Calculated properties

Pr2Pt4Al3 [Cmce, No. 64]
functional: isotropic Eliashberg theory in r2SCAN
superconducting critical temperature Tc from the isotropic Eliashberg equations: 1.4 K

Ag2InGaS4 [I-42m]
functional: hybrid DFT (HSE06)
calculated min. direct gap: 1.53 eV

Zr5CuBi3 [P63/mcm]
functional: r2SCAN, from the optical spectrum
intraband plasma frequency: 2.83 eV

BaMg5As4 [P-3m1]
functional: r2SCAN+rVV10
largest principal value of the r2SCAN BTE lattice thermal conductivity tensor at room temperature: 1.73 W/m·K

hexagonal perovskite NaBa3Ru2O9
functional: r2SCAN+DMFT at 600 K with no U on the anions, paramagnetic
lowest plasmon energy ħω_p from DMFT (highest-conductivity or averaged polarization): 1.39 eV

MgHf4N5 [I4/m, No. 87]
functional: DFT (r2SCAN)
Drude plasma frequency calculated with r2SCAN: 6.23 eV
line resistivity at 8 nm linewidth and 300 K (square cross-section, r2SCAN): 17.3 μΩ cm
Ziman resistivity ρe-ph at T = 77 K (r²SCAN): 1.94 μΩ cm
Drude mean free time of electrons at room temperature from the r2SCAN functional: 7.5 fs
phonon-limited TCR at room temperature: 0.429 % per K
ratio of the largest to the smallest principal resistivity calculated with r2SCAN: 1.92

tetragonal moly disilicide
functional: DFT (r2SCAN)
second-highest principal plasma energy divided by the highest: 0.82
solar absorptivity of a planar surface: 56 %
light transmittance τv of a layer of thickness 10 nm under daylight illumination: 26 %
−ε′/ε″ (350 nm): 0.00
reflectance at 350 nm: 51 %
absolute reflectance anisotropy between polarizations at 350 nm: 12 points

Sc4V2O9 [P-3c1, No. 165], temperature: 300, grain: 50
functional: Boltzmann equation in PET-OMat, on a structure that the potential relaxed and DFT didn't
remark: without scattering by spins
b-axis lattice thermal conductivity at room temperature (machine-learned interatomic potential, phonon BTE): 7.74 W/m·K
c-axis κ_lat at room temperature from Boltzmann transport with a machine-learned force field: 8.12 W/m·K
direction-averaged κL for 50 nm grains at room temperature from the phonon BTE with an MLIP: 5.05 W/m·K

V5B6 [Cmmm, No. 65]
functional: DFT (r2SCAN)
line resistivity at 8 nm linewidth and 300 K (square cross-section, r2SCAN with any spin-orbit coupling correction): 21.4 μΩ cm
electron Drude lifetime τD at room temperature from r2SCAN, with spin–orbit correction if any: 22.0 fs
phonon contribution to the resistivity at 77 K from Ziman's formula with the r2SCAN functional and any spin-orbit coupling (SOC) correction: 0.45 μΩ cm
Drude plasma frequency from r2SCAN, SOC-corrected where applicable: 4.20 eV
d ln ρe-ph/dT at room temperature (r2SCAN, SOC-corrected where applicable): 0.493 % per K
ratio of the resistivity along the least conductive direction to that along the most conductive: 1.47

Ba2ZnN2 [I4/mmm, No. 139]
functional: hybrid DFT (HSE06)
calculated min. direct gap: 1.39 eV
crystal density: 5.43 g/cc
decomposition energy (negative if stable): -14 meV per atom

Bi3AsTe6 [R3m, No. 160]
functional: r2SCAN with the gap of HSE06, with independent particles
film extinction coefficient at 193 nm: 1.13
real part of the film's complex refractive index at 193 nm: 1.17

beta-chromium orthophosphate [Cmcm, No. 63]
functional: Boltzmann equation in the hybrid HSE06
proportion of κ_lat carried by interband phonon tunnelling at room temperature in HSE06: 0.84 %
mode-averaged phonon linewidth normalized by frequency at room temperature with the HSE06 hybrid functional: 0.7 %

Bi2Se2S [Pnma, No. 62]
functional: DD-RSH-CAM with spin-orbit coupling
calculated DD-RSH-CAM minimum direct gap minus fundamental gap: 0.04 eV

LaIrO4 [P21/c]
functional: DFT (r2SCAN)
largest atomic magnetic moment: 0.74 μB
energy by which FM order is favored over the best competing order: -26 meV per magnetic atom

Tl2P2S6(110) surface [Immm, No. 71]
functional: r2SCAN+rVV10
surface energy: 0.19 J/m2

Ag2ZnSiSe4 [I-4, No. 82], gap: own, wavelength: 589, thickness: 500
functional: r2SCAN with independent particles and r2SCANh's gap, where absorption reaches 1 per μm
E(α = 1 μm⁻¹): 2.18 eV

SrV4O10 [P-1, No. 2]
functional: hybrid DFT (HSE06)
calculated min. direct gap: 2.08 eV

MgZn2P2 [P-3m1, No. 164], temperature: 900, bands: hse06, doping: 21
functional: Boltzmann transport at a constant relaxation time (r2SCAN's bands fitted to HSE06's, with spin-orbit coupling)
S (n-type, 10²¹ cm⁻³, 900 K, constant τ): -103 μV K⁻¹
m*_cond (n-type, n = 10²¹ cm⁻³, T = 900 K): 0.32 m_0
n-type Fermi surface complexity factor Nv*K* (10²¹ cm⁻³, 900 K): 7.6
n-type PF_max (900 K, τ = 10 fs): 95.8 μW/(cm K²)
n-type PF_max (best axis, 900 K, τ = 10 fs): 124.6 μW/(cm K²)
best-to-worst-axis S²σ ratio at 900 K, at the electron concentration that maximises the best-axis S²σ: 3.0

Ca2V3O8 [C2/m, No. 12]
functional: hybrid DFT (HSE06)
calculated min. direct gap: 2.68 eV

Nb2CuAl3 [R-3m, No. 166]
functional: DFT (r2SCAN)
width of the spectral range with hyperbolic behavior: 0.00 eV
chroma √(a*² + b*²): 3
CIE L*: 77
a* (redness/greenness): 2
b* value: -2
minimum plasma energy over polarizations: 1.90 eV

Sr2Ag3Al(001) surface [Cm, No. 8]
functional: DFT (r2SCAN)
surface energy: 0.55 J/m2

AgZn2AlS4 [I-42m, No. 121], temperature: 300, mass of: Zn, mass: 112.4
functional: Boltzmann equation in the hybrid HSE06, with Zn's mass set to 112.4
coherence fraction κC/κL at room temperature (HSE06 phonon BTE, one element's mass changed): 1.82 %
relative contribution of four-phonon processes to the scattering of heat-carrying modes at room temperature, from the HSE06 Boltzmann transport equation with the atomic mass of one element modified: 20.5 %
MFP above which phonons carry half of the heat at room temperature (HSE06 Boltzmann transport, mass of one element altered): 175.1 nm
κL along a at room temperature (HSE06 BTE, one element's mass changed): 5.65 W/m·K
κL along b at room temperature (BTE, HSE06, one element's mass modified): 5.65 W/m·K
HSE06 phonon thermal conductivity in the c direction at room temperature from the Boltzmann transport equation with the mass of one atomic species changed: 4.17 W/m·K

zirconium(IV) molybdate (ZrMo2O8) [Pmn21, No. 31]
functional: AMSET (on r2SCAN's bands)
electron mobility in the photodiode: 15.0 cm2/V·s
μh (photodiode): 2.1 cm2/V·s

AuCrS2 [R-3m]
functional: DFT (r2SCAN)
average volume per atom: 19.3 Å³ per atom
experiment: AuCrS2 (R3m): volume = 18.78 Å³/atom (diffraction)